First-principles data

With r2SCAN, we obtain for 4H-Ag (P63/mmc) (at 7.5 GPa) a mean atomic volume of 16.3 A^3/atom. Experimentally, Ag (P63/mmc) at ambient pressure has a volume of 18.04 Å³/atom (diffraction).
Calculations on antifluorite magnesium germanide (No. 225) with PBEsol yield a mean atomic volume of 21.4 A^3/atom.
With GFN1-xTB (tight binding), we obtain for ordered Ga0.75Al0.25P (No. 160) a mean atomic volume of 22.2 A^3/atom.
Calculations on TiCoCu2 (P4mm) with PBEsol yield a mean atomic volume of 12.1 A^3/atom.
With MS2, we obtain for layered LiRhO2 (R-3m) a mean atomic volume of 9.5 A^3/atom.
Calculations on layered perovskite K2MgF4 with LDA yield a mean atomic volume of 13.9 A^3/atom.
Calculations on rock-salt strontium selenide (No. 225) (biaxially strained by -1.2% in the (001) plane) with PBEsol yield a mean atomic volume of 29.2 A^3/atom. Measurements on unstrained SrSe (Fm-3m) find a volume of 30.23 Å³/atom (diffraction).
Calculations on Zr2Ag (No. 139) with PET-OMat-S (machine-learned potential) yield a mean atomic volume of 21.5 A^3/atom. When it is measured, the volume is 21.08 Å³/atom (diffraction).